Calculated properties

Compound; Space group; Case; measured; Theory; Result
Ti₄ScHf₃P₄; I4mm; -; -; MACE-MPA-0 (machine-learned potential); volume 16.1 Å³ per atom
hexagonal Be₃N₂; -; biaxially strained by +2.4% in the (0001) plane, cell otherwise fixed; Be3N2 (Ia-3): band gap = 3.8 eV (film, ellipsometry); RS-DDH; calculated smallest direct gap 6.512 eV
TiNbSi; I4/mmm; -; -; PBEsol; "elastic constant C33 349.8 GPa; elastic constant C44 99.47 GPa; Poisson's ratio (Hill average) 0.284; longitudinal speed of sound in a polycrystal 6.963 km/s; transverse speed of sound in a polycrystal 3.825 km/s; elastic Debye temperature 510.0 K"
Rh₂As₂SeS; P2₁; -; -; PET-OMAD-S+D3(BJ) (machine-learned potential); volume 16.1 Å³ per atom